[r2SCAN] GaRu8Fe4Si3 in R-3m, no. 166: mean atomic volume = 12.8 Å³/atom
[r²SCAN+U+rVV10] MnCs3Br5 in I4/mcm, no. 140: mean atomic volume = 38.4 Å³/atom; vs experimental value: volume 39.83 Å³/atom (diffraction)
[r2SCAN] YMg3Zn4 in P4/mmm: mean atomic volume = 18.6 Å³/atom
[r2SCAN] NiRuGa2 in Fm-3m: mean atomic volume = 12.8 Å³/atom
[r2SCAN] Ir2Ta in C2/m, no. 12: mean atomic volume = 15.3 Å³/atom
[r2SCAN] Au8Ag2Nb in C2/m, no. 12: mean atomic volume = 17.4 Å³/atom
[r²SCAN+rVV10] C12H12O7 in P-1, no. 2: mean atomic volume = 8.8 Å³/atom
[r²SCAN+U+rVV10] NiCl2·4H2O in P21/c: mean atomic volume = 9.5 Å³/atom; vs experimental value: volume 10.10 Å³/atom (295 K, diffraction)
[r2SCAN] CuYb2Ge6 in C2/m, no. 12: mean atomic volume = 19.3 Å³/atom
[r2SCAN] Ba2P2O7 in Amm2, no. 38: mean atomic volume = 16.4 Å³/atom; vs experimental value: Ba2P2O7 (Pnma): volume 16.36 Å³/atom (296 K, diffraction)
[r²SCAN+rVV10] Pb2Cs2TeS2 in C2/m, no. 12: mean atomic volume = 41.2 Å³/atom
[r2SCAN] Sr5Ni2 in C2/c: mean atomic volume = 35.8 Å³/atom